DFT results

PbGe₄ (lead germanide) [R3m, No. 160] was studied in DFT (PBEsol), where its elastic stiffness coefficient c33 equals 102.9 GPa, its elastic stiffness coefficient c44 equals 26.40 GPa, its Poisson's ratio (Voigt–Reuss–Hill average) equals 0.273, its longitudinal acoustic velocity (polycrystalline average) equals 3.821 km s⁻¹, its transverse wave speed c_T in a polycrystalline solid equals 2.137 km s⁻¹ and its Debye temperature (elastic) equals 238.3 K.
Within HISS, ZrScV10 [C2/m] is found to have a calculated E_gap of 0.00 eV.
Within HSE06 hybrid DFT, Ga3B4P7 [R3m] is found to have a calculated E_gap of 0.96 eV.
Within r2SCAN meta-GGA, Ta₂TiSi₂C₅ [P3m1, No. 156] is found to have a volume per atom of 12.4 A^3/atom.
Within DFT (PBEsol), FeB-type HfSi (at 5 GPa) is found to have a density of states within about 0.2 eV of the Fermi energy of 0.217 states/eV per atom.
BaPdS₂O₆ [C2/c, No. 15] was studied in HSE06 hybrid DFT, where its calculated E_gap equals 3.02 eV.
SnGe₄Se₄Te [R3m, No. 160] (-0.75% biaxial strain in the (0001) plane) was studied in r2SCAN meta-GGA, where its a-axis lattice constant equals 3.999 Å, its unit-cell parameter c equals 55.12 Å, its ρ_calc equals 5.565 g/cc, its average nearest-neighbor distance equals 2.696 Å, its d_min(Se–first shell) equals 2.646 Å and its d_max from Se to its first coordination shell equals 3.189 Å.
intermetallic HfPb₂ [Cmcm, No. 63] was studied in HSE06 hybrid DFT, where its volume per atom equals 24.9 A^3/atom.
Within PET-OMAD-S (machine-learned potential), SrAgTeCl [P4/nmm] is found to have a ΔE_f of -1.39 eV per atom.
Within rSCAN, ScCuSi (scandium copper silicide) [P6₃/mmc, No. 194] (+0.8% biaxial strain in the (0001) plane) is found to have a volume per atom of 16.0 A^3/atom.
Within SevenNet-0+D3(BJ) (machine-learned potential), KScTe2 [R-3m] is found to have a bulk elastic modulus of 34 GPa.
Within HSE06 hybrid DFT, Y₃GaN (yttrium gallium nitride) [Pm3̄m, No. 221] is found to have a volume per atom of 21.2 A^3/atom.
CaPbSO₆ [P312, No. 149] was studied in PET-MAD-S 1.6 (machine-learned potential), where its lowest zone-centre optic mode frequency (negative when imaginary) equals 88.57 cm⁻¹.
Within rigid-ion Morse (force field), CaIrO3-type MgSiO₃ is found to have a volume per atom of 8.7 A^3/atom. Experimentally, MgSiO3 (Pbca) has a volume of 10.41 Å³/atom (diffraction).
Mg₂Cd₄Se₃STe₂ [P1, No. 1] was studied in DFT (PBEsol), where its hole effective mass (harmonic mean over directions) equals 0.268 m₀, its Voigt–Reuss–Hill shear modulus equals 14.66 GPa, its Young's modulus E in the Hill approximation equals 39.87 GPa, its ω_max(Γ) of the simulation cell equals 322.8 cm⁻¹, its mixing enthalpy with respect to Imm2 MgCd₂S₂Te and Imm2 MgCd₂Se₂Te equals 1.222 meV atom⁻¹ and its Poisson's ratio (Voigt–Reuss–Hill average) equals 0.360.
intermetallic SrZrPt₂ [P4/mmm, No. 123] was studied in HSE06 hybrid DFT (remark: without LO-TO splitting), where its ω_max(Γ) equals 191 cm⁻¹.
Sn₃Ge₂Si [I4̄m2, No. 119] was studied in rev-vdW-DF2, where its bulk elastic modulus equals 45 GPa.
Within AM05, Ba₄Co₂Ag₂CN [I4/mmm, No. 139] is found to have a ΔE_f of -0.16 eV per atom.
Within r2SCAN meta-GGA, intermetallic NiCu₃ [Cmmm, No. 65] is found to have a volume per atom of 11.1 A^3/atom.
Within r2SCAN meta-GGA, CrGe [P213] (+1.5% biaxial strain in the (001) plane, other dimensions held) (remark: without LO-TO splitting) is found to have an ω_max(Γ) of 292 cm⁻¹.
Within HSE06 hybrid DFT, CsGeSbI₆ [P312, No. 149] (at 4 GPa) is found to have a lowest zone-centre optic mode frequency (negative when imaginary) of -29.74 cm⁻¹.
Within BEEF-vdW, intermetallic Ti₃Ni₂Ga [P4/mmm, No. 123] (on the lattice of Sc3Ni2Ga) is found to have a total magnetic moment per atom of 0.38 μB per atom.
TaSi₂C₃ [P3m1, No. 156] (+2% uniaxial strain along [0001]) was studied in HSE06 hybrid DFT, where its calculated E_gap equals 0.00 eV.
Within rev-vdW-DF2, Al₂NP [R3m, No. 160] is found to have a lowest zone-centre optic mode frequency (negative when imaginary) of 150.2 cm⁻¹.